Calculated properties

PET-OMat-S (machine-learned potential) run on NbTaC2 (space group P-6m2) finished: bulk modulus B = 228 GPa
LDA run on Sr2SI2 (space group Ibam) finished: calculated band gap Eg = 2.83 eV
PBEsol run on GaInAsSb (space group Pmm2), +0.75% biaxial strain in the (001) plane finished: calculated band gap Eg = 0.00 eV
PBE+D3 run on Cd2PbTe3 (space group P3m1) finished: reciprocal of the direction-averaged inverse hole effective mass = 0.550 m_0
LDA run on TiSnPb2O6 (space group P2_1/c), +3% biaxial strain in the (001) plane finished: conduction-band effective mass = 0.43 m_0
r2SCAN run on ordered Ga0.5Al0.5N (space group P3m1) finished: volume per atom = 10.9 Å³/atom
PBE run on cuprite red copper oxide, +1% biaxial strain in the (111) plane finished: volume per atom = 13.3 Å³/atom; vs expt.: unstrained Cu2O (Pn-3m): volume 12.96 Å³/atom (diffraction)
MACE-MPA-0 (machine-learned potential) run on FeLa2P2Se (space group P-6m2) finished: formation energy from the elements = -0.74 eV/atom
PET-OMAD-S+D3(BJ) (machine-learned potential) run on ordered W0.5Mo0.5S2 (space group P-6m2), +3% biaxial strain in the (0001) plane finished: volume per atom = 17.2 Å³/atom
MACE-MPA-0+D3(BJ) (machine-learned potential) run on InGa5As6 (space group P3m1), -1% uniaxial strain along [0001] finished: volume per atom = 23.7 Å³/atom
PBEsol run on ZnSn2MgO4 (space group P3m1) finished: volume per atom = 15.1 Å³/atom
rev-vdW-DF2 run on TiCl3 (space group P-31m) finished: largest atomic spin magnetic moment = 0.833 Bohr magnetons
PET-OMAD-S+D3(BJ) (machine-learned potential) run on NbTaLiNaO6 (space group R3), -0.8% biaxial strain in the (0001) plane finished: volume per atom = 10.9 Å³/atom
PBE run on ordered Mg0.5Zn0.5O (space group P3m1), at 5 GPa finished: cell length a = 3.240 angstrom, length of lattice vector c = 10.39 angstrom, mass per unit volume = 4.278 g/cm^3, average nearest-neighbor distance = 1.970 angstrom, smallest first-neighbour distance of oxygen = 1.959 angstrom, maximum first-shell O–neighbour separation r_max = 1.988 angstrom
PBE run on MgAg2 (space group C2/m) finished: cell length a = 12.45 angstrom, unit cell dimension b = 3.067 angstrom, length of lattice vector c = 5.912 angstrom, mass per unit volume = 7.224 g/cm^3, average nearest-neighbor distance = 2.883 angstrom, angle β between the conventional lattice vectors a and c = 102.0 °
EAM (force field) run on tetrataenite (FeNi), -1.5% biaxial strain in the (100) plane finished: lowest zone-center optical phonon frequency (negative if imaginary) = 209.9 1/cm